First-principles data

crystal & space group & case & experimental value & theory & result \\
\hline
triclinic Hg2Cd2Te3S & #1 & ε_[001] = -1%, uniaxial & - & DFT-HSE06 & unit-cell parameter a 6.422 Å; unit cell dimension b 6.343 Å; lattice parameter c 7.838 Å; mass density 6.614 g/cm³; avg. NN distance rNN 2.676 Å; minimum first-shell distance around Te 2.810 Å \\
tetragonal Ir3HfY2 & #123 & - & - & DFT-r2SCAN & unit-cell parameter a 3.257 Å; lattice parameter c 10.79 Å; mass density 13.54 g/cm³; avg. NN distance rNN 2.858 Å \\
monoclinic AlGaInTe3 & #8 & ε_biax = +1.6% in the (001) plane & - & HSE06+D3 & unit-cell parameter a 18.42 Å; unit cell dimension b 4.225 Å; lattice parameter c 10.84 Å; mass density 4.866 g/cm³; avg. NN distance rNN 2.629 Å; minimum first-shell distance around Te 2.633 Å \\
HfZrAg8 & C2/m & +2.4% uniaxial strain along [100] & - & DFT-r2SCAN & unit-cell parameter a 5.239 Å; unit cell dimension b 14.52 Å; lattice parameter c 5.147 Å; mass density 10.36 g/cm³; avg. NN distance rNN 2.872 Å; minimum first-shell distance around Zr 2.905 Å \\
rhombohedral Al2In2P3Sb & #160 & - & - & DFT-r2SCAN & unit-cell parameter a 4.115 Å; lattice parameter c 40.94 Å; mass density 4.134 g/cm³; avg. NN distance rNN 2.482 Å; minimum first-shell distance around P 2.358 Å; longest P bond length in the first coordination shell 2.571 Å \\
AlAsSiS & P3m1 & -0.5% biaxial strain in the (0001) plane & - & HSE06+D3 & unit-cell parameter a 3.610 Å; lattice parameter c 8.053 Å; mass density 2.961 g/cm³; avg. NN distance rNN 2.333 Å; minimum first-shell distance around Al 2.307 Å; longest Al bond length in the first coordination shell 2.428 Å \\
monoclinic IrHf2Si2 & #12 & - & - & DFT-r2SCAN & unit-cell parameter a 10.02 Å; unit cell dimension b 3.964 Å; lattice parameter c 9.390 Å; mass density 12.27 g/cm³; avg. NN distance rNN 2.516 Å; lattice parameter β (conventional cell) 118.6 degrees \\
rhombohedral VNb6 & #148 & ε_biax = -0.75% in the (0001) plane & - & DFT-r2SCAN & unit-cell parameter a 12.10 Å; lattice parameter c 2.859 Å; mass density 8.356 g/cm³; avg. NN distance rNN 2.764 Å; minimum first-shell distance around Nb 2.764 Å; longest Nb bond length in the first coordination shell 3.318 Å \\
monoclinic Al2Na2As3 & #14 & ε_biax = -2.4% in the (010) plane & Al2Na2As3 (P21/c): a = 13.114, b = 6.71, c = 14.448 Å (diffraction structure determination, on the paper's own axes) & DFT-HSE06 & unit-cell parameter a 12.81 Å; unit cell dimension b 6.808 Å; lattice parameter c 14.13 Å; mass density 3.502 g/cm³; avg. NN distance rNN 2.582 Å; minimum first-shell distance around Al 2.440 Å \\
YZn2Al & Cmcm & - & - & DFT-r2SCAN & unit-cell parameter a 4.409 Å; unit cell dimension b 10.33 Å; lattice parameter c 6.496 Å; mass density 5.539 g/cm³; avg. NN distance rNN 2.669 Å \\
cubic In2Au & #225 & - & a = 6.515 Å (fluorite type), density = 10.3 g/cm³ & DFT-r2SCAN & unit-cell parameter a 6.575 Å; mass density 9.967 g/cm³; avg. NN distance rNN 2.847 Å; minimum first-shell distance around In 2.847 Å; longest In bond length in the first coordination shell 2.847 Å \\
orthorhombic TiSiGe & #38 & - & - & DFT-r2SCAN & unit-cell parameter a 3.614 Å; unit cell dimension b 3.589 Å; lattice parameter c 13.99 Å; mass density 5.438 g/cm³; avg. NN distance rNN 2.543 Å; minimum first-shell distance around Ge 2.455 Å \\
trigonal In3Au3Ni3Pd & #156 & ε_biax = -2.4% in the (0001) plane & - & DFT-r2SCAN & unit-cell parameter a 4.221 Å; lattice parameter c 10.89 Å; mass density 12.03 g/cm³; avg. NN distance rNN 2.579 Å; minimum first-shell distance around Pd 2.571 Å; longest Pd bond length in the first coordination shell 2.938 Å \\
tetragonal CrCu2Se4 & #121 & ε_[001] = +1%, uniaxial & - & r2SCAN+rVV10 & unit-cell parameter a 5.379 Å; lattice parameter c 10.65 Å; mass density 5.335 g/cm³; avg. NN distance rNN 2.293 Å; minimum first-shell distance around Cu 2.363 Å; longest Cu bond length in the first coordination shell 2.363 Å \\
hexagonal Ni7Pt & #187 & ε_[11-20] = +1.5%, uniaxial & - & DFT-PBEsol & unit-cell parameter a 5.001 Å; lattice parameter c 4.078 Å; mass density 11.27 g/cm³; avg. NN distance rNN 2.473 Å; minimum first-shell distance around Pt 2.499 Å; longest Pt bond length in the first coordination shell 2.539 Å \\
tetragonal NiCo2Fe & #119 & ε_biax = -0.8% in the (001) plane & - & DFT-PBEsol & unit-cell parameter a 3.464 Å; lattice parameter c 6.997 Å; mass density 9.194 g/cm³; avg. NN distance rNN 2.449 Å; minimum first-shell distance around Ni 2.449 Å; longest Ni bond length in the first coordination shell 2.462 Å \\
W2TiS6 & P-6m2 & - & - & r2SCAN+rVV10 & unit-cell parameter a 3.216 Å; lattice parameter c 19.12 Å; mass density 5.892 g/cm³; avg. NN distance rNN 2.412 Å \\
Ti2MgO4 spinel & #227 & ε_[111] = +2.4%, uniaxial & unstrained Ti2MgO4 (spinel, Fd-3m): a = 8.474 Å (normal spinel), density = 4.05 g/cm³ (pycnometry) & DFT-r2SCAN & unit-cell parameter a 8.486 Å; mass density 4.004 g/cm³; avg. NN distance rNN 1.985 Å; minimum first-shell distance around Ti 2.051 Å; longest Ti bond length in the first coordination shell 2.056 Å; avg. transverse strain εT -0.800 % \\
rhombohedral OsCsBr6 & #166 & P = 1 GPa & - & DFT-HSE06 & unit-cell parameter a 7.140 Å; lattice parameter c 19.30 Å; mass density 4.692 g/cm³; avg. NN distance rNN 2.645 Å \\
tetragonal ZnPd3Sc4 & #123 & - & - & DFT-PBEsol & unit-cell parameter a 3.298 Å; lattice parameter c 12.90 Å; mass density 6.681 g/cm³; avg. NN distance rNN 2.832 Å \\
monoclinic SOI2 & #11 & - & - & rev-vdW-DF2 & unit-cell parameter a 4.132 Å; unit cell dimension b 13.11 Å; lattice parameter c 4.357 Å; mass density 4.263 g/cm³; avg. NN distance rNN 2.044 Å; lattice parameter β (conventional cell) 94.70 degrees \\
ZrTiO4 & P-421m & +2% uniaxial strain along [001] & unstrained ZrTiO4 (orthorhombic, Pbcn): density = 5.15 g/cm³ (theoretical density from unit cell) & DFT-PBEsol & unit-cell parameter a 4.691 Å; lattice parameter c 6.323 Å; mass density 4.849 g/cm³; avg. NN distance rNN 1.981 Å; minimum first-shell distance around Ti 1.949 Å; longest Ti bond length in the first coordination shell 2.000 Å \\
rhombohedral ZrHf5S3 & #146 & - & - & DFT-r2SCAN & unit-cell parameter a 5.966 Å; lattice parameter c 17.06 Å; mass density 10.23 g/cm³; avg. NN distance rNN 2.587 Å \\
Co & Cmcm & spins ferromagnetic & Co (phase not stated): density = 8.92 g/cm³ (wrought, probably hexagonal, highest observed) & DFT-r2SCAN & unit-cell parameter a 2.445 Å; unit cell dimension b 9.286 Å; lattice parameter c 7.579 Å; mass density 9.098 g/cm³; avg. NN distance rNN 2.372 Å \\